Computed values

IrNiMg2O6 (R3, No. 146) | r2SCAN+U | calculated lowest direct bandgap 0.92 eV
Bi3O4HCl2 (P1, No. 1) | r²SCAN | total magnetic moment per atom 0.0 Bohr magnetons per atom
Al2Hg3Te6 (C2, No. 5) | HSE06 | calculated lowest direct bandgap 1.29 eV
Ta2Hf2O9 (P-1, No. 2) | r²SCAN | average volume per atom 12 Å^3/atom
Co2SrH6 (Pmma, No. 51), double counting: fixed, kelvin: 600 | PBEsol+DMFT at 600 K with a fixed double counting | spectral weight on magnetic ions normalised to the total at the poorer edge of the DMFT energy gap, assigned 0 if there is no gap or a broad band sets it 0.0 %
fergusonite TaLuO4 (C2/c, No. 15), gap: HSE06, wavelength: 589, thickness: 500 | r²SCAN | calculated Kane energy E_P of the lowest direct interband transition 0.00 eV
Ga2Ni5Lu12 (Imm2, No. 44) | r²SCAN | site magnetic moment (max.) 0.13 μB | J_s 0.03 T | magnitude of the spin polarization at the Fermi level 7 % | energy of the lowest non-ferromagnetic order relative to the ferromagnetic state 6 meV per magnetic atom
Ga4CdSb4Se (R3m, No. 160) | r2SCAN+rVV10 | calculated band gap E_g 0.5 eV
Pb2Ni2Ca13 (I4/mmm, No. 139) | r²SCAN | total magnetic moment per atom 0.0 Bohr magnetons per atom
AgCuSe (C2/m) | r2SCAN+rVV10 | average volume per atom 18 Å^3/atom [measured: AgCuSe (Pmmn): volume = 17.57 Å³/atom (diffraction)]
FeKO2 (R32, No. 155) | r2SCAN+U | site magnetic moment (max.) 3.72 μB | J_s 0.00 T | energy of the lowest non-ferromagnetic order relative to the ferromagnetic state -250 meV per magnetic atom [measured: FeKO2 (Pbca): ordered moment = 3.91 μB (for Fe, neutron powder diffraction)]
SrGeN2 (C2/c, No. 15) | r²SCAN | ΔE_f -0.6 eV atom⁻¹
Al2NiFe (P4/mmm, No. 123) | r²SCAN | average volume per atom 12 Å^3/atom
Ti2ThH6 (R3, No. 146) | r²SCAN | ΔE_f -0.5 eV atom⁻¹
tetragonal Mo5Si3 (I4/mcm, No. 140) | GGA-PBE | crystallographic density D_x 8.12 g cm⁻³ | formation energy ΔE_cp relative to the most competing phases -28 meV per atom | cohesion energy 6.05 eV atom⁻¹ | DOS at the Fermi level 0.55 per eV per atom [measured: density = 8.24 g/cm³ (tetragonal)]
SrLi2 (Fd-3m, No. 227) | r²SCAN | crystallographic density D_x 1.69 g cm⁻³ | formation energy ΔE_cp relative to the most competing phases 8 meV per atom | cohesion energy 1.65 eV atom⁻¹ | DOS at the Fermi level 0.89 per eV per atom
AlTlLi2O4 (I-42m, No. 121) | r²SCAN | average volume per atom 11 Å^3/atom
orthorhombic LaFeO3 (Pnma) | HSE06 | bandgap calculated with the HSE06 hybrid functional 3.65 eV
alpha-PbCsI3 | rev-vdW-DF2 | crystallographic density D_x 4.82 g cm⁻³ | formation energy ΔE_cp relative to the most competing phases 64 meV per atom
WMnO4 (C2/m, No. 12) | r2SCAN+rVV10 | average volume per atom 10 Å^3/atom [measured: WMnO4 (P2/c): volume = 11.53 Å³/atom (diffraction)]
AlOs2ReV2 (P-3m1, No. 164) | r²SCAN | incompressibility 294 GPa
HfK2Br6 (P21/c, No. 14) | r²SCAN | total magnetic moment per atom 0.0 Bohr magnetons per atom
ScBe2F7 (C2, No. 5) | r²SCAN | ΔE_f -3.8 eV atom⁻¹
Bi2Cs3Cl9 (P-3m1, No. 164) | HSE06 with spin-orbit coupling | ΔE_g (smallest vertical gap minus band gap, HSE06 with SOC) 0.14 eV | HSE06 band gap reduction due to spin-orbit coupling 1.11 eV